First-principles data

We ran DFT-PBEsol on a substitutional tantalum impurity at the tungsten site (site 1 of 2) in ordered W₀.₇₅Mo₀.₂₅Si₂ [Cmmm] (site fraction 1/9) (remark: doubtful) and found that its ΔE_sub is -0.08 eV. When the (110) surface of RuRh2CoAl4 [P4mm] (8.3 Å film) is calculated with DFT-r2SCAN, the E_vac − EF is 4.79 eV. We ran DFT (LDA) on the (010) surface of FeCoNi [Imm2] (7.0 Å film) and found that its specific surface energy is 3.07 J/m². We ran DFT (LDA) on a sheet of Sn3S2Se4 [Cm] (2 layers) (remark: doubtful) and found that its electron affinity (EA) is 5.29 eV. We ran DFT-PBE on ordered GaSb₀.₂P₀.₆As₀.₂ [P1] and found that its mh* (harmonic average over directions) is 0.135 m_0 and its alloy formation enthalpy from the I4̄ parent compounds Ga₅P₄As and Ga₅Sb₄As is 22.38 meV per atom. We ran DFT (LDA) on a two-dimensional crystal of tungsten disulfide (WS₂) [P6₃/mmc] (number of layers: 4) and found that its calculated electronic band gap is 0.97 eV. Experimentally, WS2 (single layer 1H, P63/mmc) has a band gap of 2.4 eV (monolayer, film). We ran DFT (LDA) on N substituting for O (1-fold site) in MgV2O6 [Amm2] (1 in 24) and found that its net spin magnetization integrated over the cell is 1 Bohr magnetons and its highest spin moment of any atom is 0.796 Bohr magnetons. When the (100) surface of W2CoB2 [Immm] (4.7 Å film) is calculated with DFT-PBE, the E_vac − EF is 4.61 eV. We ran DFT-PBEsol on InY₃O₆ [Pc] and found that its effective mass of electrons is 0.44 m_0. When the (100) surface of CoGa3 [P42/mnm] (15.7 Å film) is calculated with MACE-MPA-0 (machine-learned potential), the specific surface energy is 1.39 J/m². We ran revPBE on B₂NP(112̄0) surface [P3m1] (thickness t = 4.3 Å) (remark: doubtful: it includes the strain energy of another functional's geometry) and found that its specific surface energy is 0.38 J/m². We ran DFT-PBE on rock-salt tin telluride [Fm3̄m] and found that its calculated energy gap between occupied and unoccupied states is 0.036 eV. We ran DFT-PBEsol on VZr₂N₃(101̄0) surface [P3̄m1] (thickness t = 5.4 Å) (remark: doubtful: the gap is so narrow that the bands may be crossed or inverted) and found that its calculated smallest direct gap is 0.279 eV. We ran DFT (LDA) on a two-dimensional crystal of boron nitride (BN) [P6̄m2] (thickness 1 layer) and found that its effective mass of electrons is 0.92 m_0. We ran DFT-PBE on ordered TaSn₀.₅Ge₀.₅O₄ [I4̄] and found that its mh* (harmonic average over directions) is 0.970 m_0. We ran DFT (LDA) on ordered CuS₀.₅Se₀.₅ [P3m1] and found that its near-Fermi-level density of states (DOS, window half-width ≈ 0.4 eV) is 0.348 states/eV per atom.